crystal, symmetry, case, theory, remark, highest optical phonon frequency at Γ [cm^-1], experiment
AlB5P5As, Pm, -, DFT (r2SCAN), without LO-TO splitting, 764, -
SrRh2As2, I4/mmm, +2.4% uniaxial strain along [001], DFT (PBEsol), without LO-TO splitting, 255, -
zinc-blende InP, F-43m, -, GFN1-xTB (tight binding), without LO-TO splitting, 333, "highest zone-centre phonon 308.2 cm⁻¹ (zincblende, 4.2 K, quoted from earlier work)"
SnGe3STe3, Pm, -, optB88-vdW, without LO-TO splitting, 210, -
KClF6, R-3, -, DFT (r2SCAN), without LO-TO splitting, 572, -
CuAgZnSiSTe3, P1, +1.6% biaxial strain in the (001) plane, hybrid DFT (HSE06), without LO-TO splitting, 439, -
Ca3Sc2O7, I4/mmm, -, DFT (PBEsol), without LO-TO splitting, 625, -
Sc2InGaO6, P-3m1, at 6 GPa, DFT (PBEsol), without LO-TO splitting, 685, -
K4TeSe, P4/mmm, on the lattice of Rb4TeSe, PET-OMAD-S (machine-learned potential), without LO-TO splitting, 129, -
delta-AuSn, P63/mmc, -, DFT (PBEsol), without LO-TO splitting, 162, -
Ga3PAsSb, Cm, -, DFT (r2SCAN), without LO-TO splitting, 353, -
TaMoVCrC2, P4mm, -, MACE-MPA-0 (machine-learned potential), without LO-TO splitting, 662, -